{"formula": "Al6Si5", "sg": "R-3c", "xc": "GGA-PBEsol", "Debye characteristic temperature from elastic data [K]": 525.3}
{"formula": "Al₂CoCrPt₂Ti₂", "sg": "F222", "xc": "r²SCAN", "remark": "doubtful", "net magnetic moment μ [Bohr magnetons per atom]": 0.1}
{"formula": "PtFe15", "sg": "Pm-3m", "case": "-0.5% uniaxial strain along [001]", "xc": "MACE-MPA-0 (machine-learned potential)", "atomic volume [Å3/atom]": 12}
{"formula": "RuSiZr", "sg": "Pnma", "xc": "GGA-PBEsol", "atomic volume [Å3/atom]": 16, "measured": "RuSiZr (P-62m): volume 15.78 Å³/atom (diffraction)"}
{"formula": "VMo2Si3C6", "sg": "P3m1", "xc": "MACE-MPA-0 (machine-learned potential)", "formation energy per atom [eV atom⁻¹]": 0.0}
{"formula": "F₆S₂SiZn₃", "sg": "P-3m1", "xc": "SCAN+rVV10", "atomic volume [Å3/atom]": 15}
{"formula": "La₃PbRu", "sg": "Pm-3m", "xc": "HSE06", "density of states within about 0.2 eV of the Fermi energy [states/eV per atom]": 0.394}
{"formula": "CrSn12", "sg": "Im-3", "xc": "SevenNet-l3i5 (machine-learned potential)", "minimum optical phonon frequency ω_min at the Γ point (imaginary modes negative) [1/cm]": 31.63}
{"formula": "CuAu-I ordered As₂GaIn", "xc": "GW (G₀W₀@HSE06)", "threshold energy for strong absorption (10 per micrometer) [eV]": 2.287, "spectral reflectance at 589 nm [%]": 33.70, "real refractive index (589 nm)": 3.738, "extinction coefficient at 589 nm": 0.322, "real refractive index (193 nm)": 1.899, "extinction coefficient at 193 nm": 2.607}
{"formula": "As₄Ba₂MgZn", "sg": "I-4m2", "xc": "PET-MAD-S 1.6 (machine-learned potential)", "atomic volume [Å3/atom]": 26}
{"formula": "AsHNaSc", "sg": "P6₃mc", "case": "on the lattice of NaAlAsH", "xc": "MACE-MPA-0 (machine-learned potential)", "shear modulus (VRH average) [GPa]": 12.45, "E_VRH [GPa]": 34.64, "single-crystal elastic constant C11 [GPa]": 66.01, "single-crystal elastic constant C12 [GPa]": 48.55, "single-crystal elastic constant C13 [GPa]": 48.05, "single-crystal elastic constant C33 [GPa]": 58.98}
{"formula": "BInPSb", "sg": "P3m1", "case": "-2.4% uniaxial strain along [1-100]", "xc": "HSE06", "theoretical VBM–CBM gap [eV]": 0.5}
{"formula": "Al₂OTi₆", "sg": "P-3m1", "case": "at 9 GPa", "xc": "vdW-DF-cx", "atomic volume [Å3/atom]": 14}
{"formula": "Hf3Nb3Ru4Ir2", "sg": "P4/mmm", "xc": "r²SCAN", "formation energy per atom [eV atom⁻¹]": -0.5}
{"formula": "BiGaO₈Ta₂", "sg": "Cm", "xc": "r²SCAN", "remark": "doubtful", "electron effective mass m* [m₀]": 4.71}
{"formula": "Ba₂InNbO₆", "sg": "Fm-3m", "xc": "MACE-MPA-0+D3(BJ) (machine-learned potential)", "formation energy per atom [eV atom⁻¹]": -2.8}
{"formula": "calcite-type CMnO₃", "case": "+1% uniaxial strain along [0001]", "xc": "r²SCAN", "atomic volume [Å3/atom]": 10, "measured": "unstrained CMnO3 (R-3c): volume 10.29 Å³/atom (295 K, diffraction)"}
{"formula": "UPd2Si2", "sg": "I4/mmm", "case": "+3.6% biaxial strain in the (001) plane", "xc": "HSE06", "remark": "doubtful: the result may have an error that comes from the set-up or the analysis", "largest atomic spin magnetic moment [μB]": 2.262, "measured": "unstrained UPd2Si2 (ThCr2Si2 type, I4/mmm): ordered moment 1.9 μB (for U, 8 K, elastic neutron scattering)"}
{"formula": "Ag₃Co₂Ni", "sg": "P3m1", "xc": "MACE-MPA-0 (machine-learned potential)", "atomic volume [Å3/atom]": 15}
{"formula": "BiCaSbZn", "sg": "I4/mmm", "xc": "PET-MAD-S 1.6 (machine-learned potential)", "atomic volume [Å3/atom]": 27}
{"formula": "SSnZn", "sg": "P2₁/m", "case": "on the lattice of HgSnS", "xc": "HSE06", "theoretical VBM–CBM gap [eV]": 0.0}
{"formula": "rutile MgF2", "sg": "P42/mnm", "case": "-2% biaxial strain in the (001) plane", "xc": "r2SCAN+D3(BJ)", "atomic volume [Å3/atom]": 10, "measured": "unstrained MgF2 (P42/mnm): volume 10.87 Å³/atom (diffraction)"}
{"formula": "C₄Cl₃CoO₄Si", "sg": "R3", "case": "-0.75% uniaxial strain along [11-20]", "xc": "vdW-DF-cx", "theoretical VBM–CBM gap [eV]": 3.8}
{"formula": "F₃HgNa", "sg": "R3c", "xc": "vdW-DF3-opt2", "formation energy per atom [eV atom⁻¹]": -2.1}
{"formula": "cubic perovskite TlNiF3", "sg": "Pm-3m", "case": "-1% biaxial strain in the (110) plane", "xc": "GGA-PBEsol", "remark": "doubtful: the result may have an error that comes from the set-up or the analysis", "largest atomic spin magnetic moment [μB]": 1.548}
{"formula": "MoO₃-II", "xc": "r2SCAN+rVV10", "atomic volume [Å3/atom]": 12, "measured": "MoO3 (Pnma): volume 12.69 Å³/atom (diffraction)"}
{"formula": "C₁₀H₁₀F₆IN₂P", "sg": "C2/m", "case": "-0.5% biaxial strain in the (100) plane", "xc": "CAM-B3LYP", "theoretical lowest direct band-gap energy E_dir [eV]": 7.789}
{"formula": "Ge₂Ir", "sg": "Fm-3m", "xc": "GGA-PBEsol", "B_0 [GPa]": 159}
{"formula": "Pt5Al7", "sg": "Amm2", "xc": "HSE06", "atomic volume [Å3/atom]": 15}
{"formula": "OSn₃Zr", "sg": "Pm-3m", "xc": "r²SCAN", "formation energy per atom [eV atom⁻¹]": -0.4}
{"formula": "B11 AgTi", "sg": "P4/nmm", "case": "+0.8% uniaxial strain along [110]", "xc": "r²SCAN", "atomic volume [Å3/atom]": 17, "measured": "unstrained AgTi (P4/mmm): volume 17.17 Å³/atom (diffraction)"}
{"formula": "Cr₃Ge₂Mo₃", "sg": "R32", "xc": "GGA-PBEsol", "theoretical VBM–CBM gap [eV]": 0.0}